Computed values

Li2BiPF12 (space group P-1)
functional: PW91
remark: doubtful: it includes the strain energy of another functional's geometry
formation energy per atom: -2.45 eV/atom

Al6GaP7 (space group Cm), -3% biaxial strain in the (010) plane, other dimensions held
functional: GGA-PBEsol
directional harmonic mean hole mass ⟨1/m_h*⟩⁻¹: 0.356 mₑ
strain energy: 25.31 meV atom⁻¹
mean in-plane stress σ_∥ (positive = tensile): -6.966 GPa

bismuth tribromide (space group P-31m)
functional: PBE+D3(BJ)
volume: 35.4 Å3/atom
lab value: BiBr3 (C2/m): volume 36.37 Å³/atom (diffraction)

Mo4S7Se (space group P3m1)
functional: SevenNet-l3i5+D3(BJ) (machine-learned potential)
remark: without LO-TO splitting
maximum zone-center phonon frequency (no LO-TO splitting): 473 1/cm